| Formula | Symmetry | Case | Theory | Remark | Result | measured |
|---|---|---|---|---|---|---|
| ordered Sn0.125Ge0.875 | P-4m2 | neutral Ge vacancy defect (site 3 of 4), 32-atom supercell, Ge-rich conditions | hybrid DFT (HSE06) | doubtful: it includes the strain energy of another functional's geometry | defect formation energy 2.97 eV | - |
| (1 0 0)-oriented SrS3 surface | Aea2 | 10.1 Å thick layer | HISS | - | ionization potential 5.43 eV | - |
| HgSe | Cmc2_1 | - | DFT (PBEsol) | - | volume 28.9 Å³ per atom | HgSe (F-43m): volume 28.07 Å³/atom (diffraction) |
| Ti3CrC4 | R-3m | neutral Ti vacancy (site 2 of 2), 32-atom cell, from the pure elements | PET-OMat-S (machine-learned potential) | - | defect formation energy 8.07 eV | - |
| HfSn2Se6 | R-3 | Te replacing Se, 1/24 substitution | r2SCAN+D3(BJ) | - | calculated widest gap near the Fermi level 0.398 eV; calculated gap between filled and empty levels 0.398 eV | - |
| LaRu2GeN | Cmcm | neutral Ge vacancy, 30-atom cell | DFT (PBEsol) | - | density of states within about 0.4 eV of the Fermi level 0.628 states/eV per atom | - |
| Sr8ZnAg | Cmmm | - | WC | - | volume 38.9 Å³ per atom | - |
| Y2AgZn4Al3 | P-4m2 | neutral Zn vacancy defect (site 3 of 3), 30-atom cell, μ_i = μ_i(pure element) | DFT (LDA) | doubtful: it includes the strain energy of another functional's geometry | defect formation energy 1.30 eV | - |
| AgHg2GaSe4 | I-42m | Tl replacing Hg, 1/8 substitution | hybrid DFT (HSE06) | doubtful: it includes the strain energy of another functional's geometry | substitution energy 0.62 eV | - |
| LaCu2GaSn | P4/nmm | - | rMS-RPBEl | doubtful: it includes the strain energy of another functional's geometry | energy of formation -0.53 eV per atom | - |
| wurtzite-derived MgGeN2 | - | Si replacing Ge, 1/8 substitution | DFT (r2SCAN) | - | substitution energy -2.45 eV | - |
| PtGeSb | P21/c | (001) surface, 8.8 Å film | DFT (LDA) | - | density of states within about 0.2 eV of the Fermi level 0.473 states/eV per atom | - |
| SrBeAsH | P3m1 | - | DFT (PBEsol) | - | elastic Debye temperature 443.7 K | - |
| LaAg2Al2 | P4/nmm | (100) surface, 13.2 Å film | hybrid DFT (HSE06) | - | work function 3.77 eV | - |
| B2 CaPd | - | neutral Pd vacancy defect, 32-site supercell | HSE03 | - | density of states within about 0.4 eV of the Fermi level 0.341 states/eV per atom | - |
| YbCuAs2 | P4/nmm | (100) surface, 7.8 Å film | DFT (PBEsol) | - | work function 4.16 eV | - |